Simulation summary

Mg-Pd-Au compound MgPd6Au (P4/mmm), Fe incorporated on the Pd sublattice (next to 4 Au and 8 Pd), 1 in every 24 substituted
functional: PBEsol
density of states within about 0.4 eV of the Fermi energy: 0.872 states/eV per atom
spin polarization P close to the Fermi level: -8.28 %
total spin moment ms of the cell: 4.396 μ_B
maximum spin magnetic moment on a single atom: 3.229 μ_B

Ca3AsCl3 (Pm-3m), Se substituting for Cl, 1 in 12
functional: WC
theoretical largest energy gap near the Fermi level: 1.837 eV
theoretical highest occupied to lowest unoccupied eigenvalue gap: 0.000 eV

InAlSb2 (P-4m2), Cd substituting for In, under -2.25% of biaxial strain in the (001) plane, 12.5% Cd
functional: PBEsol
lattice parameter along the a axis: 4.372 Å
unit cell dimension c: 6.515 Å
mean dopant-site bond length (CN = 4): 2.756 Å
volumetric strain based on volume per atom: 0.324 %

AlBN2 (P3m1), (11-20) surface, film thickness 7.1 Å
functional: WC
valence band maximum below the vacuum level: 5.00 eV

monoclinic InGaO3 (C2/m), (001) surface, film thickness 11.8 Å
functional: rev-vdW-DF2
remark: doubtful: it includes the strain energy of another functional's geometry
specific surface energy: 1.53 J/m2

ordered GeTe0.25Se0.75 (R3m)
functional: LDA
K0: 50 GPa
lab value: GeTe0.25Se0.75 (alloy, P63mc): bulk modulus = 20 GPa (synchrotron powder XRD in a diamond anvil cell)

PdNiGeSi (P21/m)
functional: PBEsol
shortest interatomic distance: 2.335 Å

MnP-type PtGe (Pnma), (010) surface, 3.7 Å film
functional: revPBE
remark: doubtful: it includes the strain energy of another functional's geometry
specific surface energy: 0.50 J/m2

ordered Sn0.375Si0.625 (P3m1), Mg incorporated on the Si sublattice (site 3 of 5), 1 in every 20 substituted
functional: r2SCAN
substitution energy E_sub: 1.13 eV

o-silicon phosphide, 2D slab, 2 monolayers
functional: r2SCAN+D3(BJ)
cleavage energy Ecl: 0.31 J/m2

Ag-Pt-Au compound AgPt3Au2 (C2)
functional: r2SCAN+rVV10
density of states within about 0.2 eV of the Fermi energy: 0.622 states/eV per atom

C40 HfSn2
functional: PBE
density of states within about 0.4 eV of the Fermi energy: 0.421 states/eV per atom

BiIn2SbTe6, 2D slab
functional: HSE06
remark: doubtful
valence band maximum below the vacuum level: 5.38 eV

cubic RbBH4 (F-43m), (001) surface, 7.0 Å film
functional: r2SCAN
CBM depth below vacuum: 0.52 eV

ordered Hg0.5Zn0.5Se0.5Te0.5 (R3m), (11-20) surface, film thickness 6.4 Å
functional: PBE
theoretical band-gap energy: 1.60 eV

orthorhombic tungsten ditelluride, 2D slab, 1L
functional: PBE+D3(BJ)
vacuum work function: 4.35 eV
lab value: WTe2 (Pmn21): work function = 4.9 eV ((001) face, laser ARPES)

Mg2SnGeO6 (R3), neutral Sn-on-Mg antisite (site 2 of 2), 40-atom cell, from the pure elements
functional: PBEsol
formation energy E_f: 5.59 eV

Fe-Co-Ni compound Fe7Co4Ni3 (P4/mmm), Zn incorporated on the Fe sublattice (site 3 of 4), 14.3% Zn substitution
functional: vdW-DF-cx
density of states within about 0.4 eV of the Fermi energy: 0.963 states/eV per atom
spin polarization P close to the Fermi level: -63.60 %
total spin moment ms of the cell: 24.75 μ_B
maximum spin magnetic moment on a single atom: 2.733 μ_B

ordered Pb3Cd0.5Hg0.5SeTe3 (Imm2)
functional: r2SCAN
theoretical band-gap energy: 0.28 eV

HgPSe3 (C2/c), sheet, 2 layers
functional: HSE06@PBE
CBM depth below vacuum: 4.22 eV

ScAl2N3 (P-3m1)
functional: PBE
volume per atom: 11.2 Å3/atom

TiCuAl4 (Cmmm), neutral Al-on-Cu antisite, 24-atom cell
functional: r2SCAN
average outward displacement of the defect's nearest neighbors: 0.040 Å
maximum host-atom displacement: 0.077 Å

vacancy-ordered double perovskite Rb2TeCl6 (Fm-3m), (111) surface, 18.3 Å film
functional: r2SCAN
valence band maximum below the vacuum level: 6.27 eV

Rb (Im-3m), Na substituting for Rb, 1 in 32
functional: PBE
density of states within about 0.4 eV of the Fermi energy: 0.895 states/eV per atom